Calculated properties

Within LDA, PtCoNiSi6 [I4mm] (remark: doubtful: it includes the strain energy of another functional's geometry) is found to have an energy of formation of -0.52 eV/atom.
Within GGA-PBE, cubic V3Si (-1% equibiaxial strain in (001)) is found to have a density of states within about 0.2 eV of the Fermi level of 1.433 states/eV per atom, an energy relative to the unstrained cell of 0.716 meV/atom and a mean in-plane stress, positive in tension of -2.248 GPa.
AgSbS2 [R-3m] was studied in PBE+D3(BJ), where its calculated band gap equals 0.00 eV. In experiments on AgSbS2 (phase not stated), the band gap is 1.73 eV.
Within PET-MAD-S 1.6 (machine-learned potential), Hf3Ti5Si8 [Pm] (+0.5% biaxial strain in the (001) plane) is found to have a volume of 15.8 Å³/atom.
ZnHgI4 [P-4m2] (-2.4% uniaxial strain parallel to [100]) was studied in r2SCAN+rVV10, where its energy relative to the unstrained cell equals 2.447 meV/atom and its uniaxial stress, positive in tension equals -0.880 GPa.
Within GGA-PBE, LiMnPO4 [Pnma] (remark: not the ground state) is found to have a volume of 11.0 Å³/atom. As measured, LiMnPO4 (Pnma) has a volume of 10.81 Å³/atom (diffraction).
Within PBE+U, GdAl3BC2 [P63mc] is found to have an energy of formation of -0.11 eV/atom.
Within PBE+D3, GaAlBi2 [P-4m2] is found to have a volume of 32.7 Å³/atom.